{"compound": "MoPd6Au", "space_group": "P4/mmm, tetragonal", "method": "r2SCAN", "formation energy per atom [eV per atom]": -0.10}
{"compound": "SrCaFe(PO4)2", "space_group": "P-1, triclinic", "method": "r2SCAN+U", "formation energy per atom [eV per atom]": -2.87}
{"compound": "AgIn5Te4Se4", "space_group": "P-42m, tetragonal", "method": "HSE06", "calculated electronic band gap [eV]": 0.72}
{"compound": "EuBiO2F", "space_group": "P21/m", "method": "r2SCAN", "ρλ along the worst axis [×10⁻¹⁶ Ω m²]": 157, "current spin polarization [%]": -68}
{"compound": "TeOF2", "space_group": "Pnna", "method": "r2SCAN+rVV10", "atomic volume [Å³ per atom]": 17.1, "experiment": "TeOF2 (P21): volume 15.07 Å³/atom (diffraction)"}
{"compound": "NdBr2F", "space_group": "R3m, rhombohedral", "method": "r2SCAN+rVV10 shifted to the HSE06 gap", "long-wavelength index of refraction": 1.90, "optical dielectric constant": 3.60, "n(589 nm)": 1.94, "birefringence Δn at long wavelengths": 0.011, "optical birefringence at 589 nm": 0.012, "Vd": 32}
{"compound": "Tm3Pt2Ga9", "space_group": "Immm, orthorhombic", "method": "r2SCAN", "reflectivity at 450 nm [%]": 56, "reflectivity at 550 nm [%]": 57, "reflectivity at 633 nm [%]": 57, "reflectivity at 650 nm [%]": 57}
{"compound": "La2Cu7Al3", "space_group": "P2/m", "method": "r2SCAN", "orbital-resolved DOS at EF for La 5d (eV⁻¹ per La atom)": 0.82, "orbital-resolved DOS at EF for La 4f (eV⁻¹ per La atom)": 0.089, "orbital-resolved DOS at EF for Cu 3d (eV⁻¹ per Cu atom)": 0.11, "orbital-resolved DOS at EF for Al 3p (eV⁻¹ per Al atom)": 0.52}
{"compound": "ordered spinel Li2NiGe3O8", "method": "r2SCAN+U", "hull distance [meV per atom]": 0.0, "calculated density [g cm⁻³]": 5.06}
{"compound": "CoPd9Pt2", "space_group": "P4/mmm, tetragonal", "method": "r2SCAN", "ρλ along the worst axis [×10⁻¹⁶ Ω m²]": 11.9, "current spin polarization [%]": 31}
{"compound": "TaFePd6", "space_group": "P4/mmm, tetragonal", "method": "r2SCAN", "formation energy per atom [eV per atom]": -0.35}
{"compound": "Au6InGa2", "space_group": "C2/c, monoclinic", "method": "r2SCAN", "DOS at EF [per eV per atom]": 0.26}
{"compound": "La4GeBiTe2", "space_group": "P2/m, monoclinic", "method": "r2SCAN+rVV10", "elastic stiffness C44 [GPa]": 49.4, "elastic stiffness C55 [GPa]": 47.4, "elastic stiffness C66 [GPa]": 34.1, "elastic stiffness C15 [GPa]": -19.5, "elastic stiffness C25 [GPa]": 19.7, "elastic stiffness C35 [GPa]": -0.8}
{"compound": "C10H18FN7STe", "space_group": "P-1, triclinic", "method": "r2SCAN+rVV10", "hull distance [meV per atom]": 324, "cohesive energy [eV per atom]": 4.21, "calculated density [g cm⁻³]": 1.81, "formation energy with SOC [eV per atom]": -0.020}
{"compound": "AuSn5", "space_group": "Cmmm, orthorhombic", "method": "r2SCAN", "DOS at EF [per eV per atom]": 0.46}
{"compound": "NbRh6Sn", "space_group": "P4/mmm, tetragonal", "system": "119Sn Mössbauer resonance", "method": "r2SCAN", "Sn isomer shift δ (vs. CaSnO3 or SnO2) [mm/s]": 1.49, "Mössbauer quadrupole splitting of tin [mm/s]": -0.20, "principal component of the electric field gradient at the tin site [×10²¹ V/m²]": 2.42, "asymmetry parameter of the electric field gradient at Sn": 0.00}
{"compound": "SrMg3Ga", "space_group": "P21/m, monoclinic", "method": "r2SCAN", "atomic volume [Å³ per atom]": 26.3}
{"compound": "HfTiBiP", "space_group": "P-3m1, trigonal", "method": "r2SCAN", "abs(CQ) for Ti [MHz]": 2.38, "max. NQR freq. (Ti) [MHz]": 0.511, "principal component of the electric field gradient at the bismuth site [×10²¹ V/m²]": -17.9, "asymmetry parameter of the electric field gradient at Bi": 0.00, "abs(CQ) for Bi [MHz]": 182, "max. NQR freq. (Bi) [MHz]": 30.4}
{"compound": "Sr3Ni4Ge4", "space_group": "I-43m, cubic", "method": "r2SCAN", "shear elastic modulus [GPa]": 50.1, "tensile modulus [GPa]": 125, "Poisson coefficient": 0.25, "calculated density [g cm⁻³]": 6.23, "B [GPa]": 83.5, "universal anisotropy index A^U": 0.02}
{"compound": "RbNaPdF6", "space_group": "P312, trigonal", "method": "r2SCAN", "density of states effective mass for electrons [m_e]": 25, "conduction band effective density of states Nc at 300 K [cm⁻³]": 3.2e+21, "energy separation to the next conduction band [eV]": 0.00, "hole eff. mass [m_e]": 21, "density of states effective mass of holes [m_e]": 29, "effective density of states for holes at T = 300 K [cm⁻³]": 3.8e+21}
{"compound": "TiZn3", "space_group": "Pmmn, orthorhombic", "method": "r2SCAN", "Bader volume averaged over Ti sites [Å³]": 11.7, "Bader volume averaged over Zn sites [Å³]": 15.8}
{"compound": "NiRu2Ga3", "space_group": "Cmmm, orthorhombic", "method": "r2SCAN", "optical dielectric constant (real part, 633 nm)": 2.2, "ε2 at 633 nm": 18}
{"compound": "Tl2CuSbS4", "space_group": "I-4", "method": "r2SCAN with spin–orbit coupling", "valence-band spin splitting Δv [meV]": 0.00, "k-linear spin-splitting coefficient of the valence band [eV Å]": 0.13, "conduction-band spin splitting [meV]": 49}
{"compound": "K2ZnPH", "space_group": "P21/m, monoclinic", "method": "r2SCAN", "formation energy per atom [eV per atom]": -0.45}